monoclinic CaV<sub>2</sub>O<sub>6</sub> (C2/m), biaxially strained by -4.5% in the (001) plane by PET-MAD-S 1.6 (machine-learned potential) → volume 13.8 Å³/atom
tetragonal BaMgRh<sub>2</sub>N<sub>2</sub> (P4/mmm) by PET-OMAD-S (machine-learned potential) → volume 17.5 Å³/atom
KSr2NSe (P4/mmm) by GGA-PBEsol → volume 26.4 Å³/atom
orthorhombic ZrTi<sub>2</sub>Nb<sub>6</sub> (Fmmm) by PET-OMat-S (machine-learned potential) → volume 18.6 Å³/atom
orthorhombic BaO<sub>2</sub> (Cmcm), [010] axis strained uniaxially by -3.6% by SevenNet-l3i5 (machine-learned potential) → volume 21.4 Å³/atom [experimental value: unstrained BaO2 (I4/mmm): volume = 16.52 Å³/atom (diffraction)]
rhombohedral Sn<sub>2</sub>TiSe<sub>6</sub> (R-3) by HSE06+D3(BJ) → volume 23.6 Å³/atom
SnHgS2 (P-3m1) by GGA-PBEsol → volume 25.1 Å³/atom
rock-salt TiC, [110] axis strained uniaxially by +0.5% by TPSS → volume 10.2 Å³/atom [experimental value: unstrained TiC (Fm-3m): volume = 10.13 Å³/atom (diffraction)]
TeO3 (R-3c), -2% biaxial strain in the (0001) plane by SOGGA11-X → volume 11.1 Å³/atom [experimental value: unstrained TeO3 (R-3c): volume = 11.35 Å³/atom (diffraction)]
Ti3Ta6MoW2 (Immm) by PET-OMAD-S (machine-learned potential) → volume 16.8 Å³/atom
rhombohedral In<sub>3</sub>AlAs<sub>4</sub> (R3m), [11-20] axis strained uniaxially by +0.8% by PET-OMat-S+D3(BJ) (machine-learned potential) → volume 27.1 Å³/atom
trigonal Sr<sub>3</sub>Ti<sub>2</sub>ZrO<sub>9</sub> (P-3m1), biaxially strained by +1.2% in the (0001) plane by GGA-PBEsol → volume 12.7 Å³/atom